Calculated properties

We ran DFT-HSE06 on trigonal LaLu<sub>3</sub>O<sub>6</sub> (space group No. 156) and found that its calculated minimum direct energy gap is 5.745 eV.
When trigonal GaAlBN<sub>3</sub> (space group No. 156) (at 8 GPa) is calculated with DFT-r2SCAN, the calculated VBM–CBM gap is 3.46 eV.
When trigonal Zn<sub>8</sub>S<sub>5</sub>Se<sub>3</sub> (space group No. 156) is calculated with Stillinger-Weber (force field), the stiffness matrix element C44 is 28.11 GPa, the Poisson's ratio from the Hill-averaged bulk and shear moduli is 0.339, the longitudinal wave speed c<sub>L</sub> in a polycrystal is 5.225 km s⁻¹, the transverse elastic wave velocity in the polycrystal is 2.580 km s⁻¹ and the elastic Debye temperature θ<sub>D</sub> is 312.8 K.
We ran DFT-PBEsol on trigonal NbCrN<sub>2</sub> (space group No. 156) (on the lattice of NbVN2) and found that its calculated VBM–CBM gap is 0.00 eV.
We ran DFT (LDA) on rock-salt sodium bromide (space group No. 225) and found that its one-third of the trace of the high-frequency dielectric tensor is 3.070, its long-wavelength index of refraction (isotropic average) is 1.752 and its linear birefringence (e-ray index minus o-ray index) is 0.000. Experiment gives it an electronic permittivity of 2.62 (square of refractive index, labelled sodium D line) and a refractive index of 1.6412 (B1, at 589 nm).
When monoclinic Cd<sub>2</sub>Bi<sub>2</sub>S<sub>4</sub>IBr (space group No. 8) is calculated with GLLB-SC, the electron effective mass is 0.38 m_0.
We ran PET-OMAD-S (machine-learned potential) on 2H-SiGe (+1.2% uniaxial strain along [11-20]) (remark: without LO-TO splitting) and found that its highest-frequency Γ mode without LO–TO splitting is 398 cm-1. In experiments on Si0.5Ge0.5 (diamond-type random alloy, Fd-3m), the highest zone-centre phonon is 490 cm⁻¹ (film, 300 K, Raman scattering).
We ran DFT-PBE on hexagonal Au<sub>2</sub>HgSn (space group No. 187) (at 0.5 GPa) and found that its calculated VBM–CBM gap is 0.00 eV.
When tetragonal PbAg<sub>2</sub>O<sub>2</sub> (space group No. 141) is calculated with DFT-r2SCAN, the lowest zone-center optical phonon frequency (negative if imaginary) is -216.8 cm-1.
We ran DFT-PBE on monoclinic Cu<sub>2</sub>InScO<sub>4</sub> (space group No. 10) and found that its electron effective mass is 0.64 m_0.
When tetragonal Sr<sub>2</sub>TiRuO<sub>6</sub> (space group No. 87) is calculated with MACE-MPA-0 (machine-learned potential), the atomic volume is 12.5 Å³/atom.
We ran DFT-PBEsol on rhombohedral In<sub>4</sub>PAsSb<sub>2</sub> (space group No. 160) (+2% biaxial strain in the (0001) plane, other dimensions held) and found that its mean nearest-neighbour (NN) spacing is 2.683 Å, its shortest bond length from In to its first coordination sphere is 2.566 Å and its distance from indium to the furthest atom in its first coordination sphere is 2.847 Å.
When orthorhombic SnReS<sub>4</sub> (space group No. 74) is calculated with MACE-MPA-0 (machine-learned potential), the atomic volume is 21.8 Å³/atom.
When trigonal CuFe<sub>5</sub>Se<sub>6</sub> (space group No. 164) (-1% uniaxial strain along [11-20]) is calculated with DFT-PBEsol, the atomic volume is 14.7 Å³/atom.
When L10 NiFe (space group No. 123) is calculated with DFT (LDA), the N(E) within ~0.2 eV of E<sub>F</sub> is 0.683 states/eV per atom, the average Fermi velocity is 4.267 10⁵ m/s, the spin polarization near E<sub>F</sub> is -22.40 %, the maximum site-projected spin moment is 2.442 μB, the G<sub>VRH</sub> is 117.6 GPa and the Hill-averaged Young's modulus is 304.3 GPa. Experimentally, NiFe (alloy, Fm-3m) has an ordered moment of 2.6 μB (for Fe, neutron diffuse scattering).
We ran GLLB-SC on tetragonal CsKMgSe<sub>2</sub> (space group No. 115) and found that its calculated minimum direct energy gap is 4.216 eV.